Calculated properties

SmOBr (P4/nmm) by r²SCAN+D3(BJ) => atomic volume 20 Å3/atom; vs experiment: volume = 20.50 Å³/atom (diffraction)
Hf2GaC (R-3m) by r2SCAN => E_form -0.9 eV/atom
Co2Cu2NiAg (Cm), 2 + 2 superlattice by vdW-DF-cx => magnetic moment 0.6 Bohr magnetons per atom
Au5Sn (R32) by OFR2 => density of states within about 0.4 eV of the Fermi energy 0.290 states/eV per atom
CsBaSb (P4/nmm) by PBEsol => E_form -0.8 eV/atom
beta-MoGe2 (I4/mmm) by LDA => atomic volume 15 Å3/atom; vs experiment: MoGe2 (Pnma): volume = 15.65 Å³/atom (diffraction)
Ni2ZrTi (Pm), 3 + 3 superlattice by PBEsol => avg. distance from Ti to its 7 NNs 2.569 Å, avg. distance from Zr to its 7 NNs 2.649 Å
ZrPdPtGe2 (I-4m2) by TPSS => power reflection coefficient at 589 nm 51.08 %, real refractive index (589 nm) 3.008, extinction coefficient κ (λ = 589 nm) 2.921, real refractive index (193 nm) 1.908, extinction coefficient κ (λ = 193 nm) 2.189
NbNi2 (Immm) by PBEsol => atomic volume 13 Å3/atom
ordered Cs0.5Rb0.5ZnSb0.5P0.5 (P-3m1), 2 + 2 superlattice by r2SCAN => E_form -0.5 eV/atom
YGaSiGe (P4/mmm), 1 + 1 superlattice by TM => computed E_gap 0.0 eV
ordered Cs0.5Rb0.5BrCl2 (R-3m), 2 + 2 superlattice by SevenNet-l3i5 (machine-learned potential) => E_form -1.1 eV/atom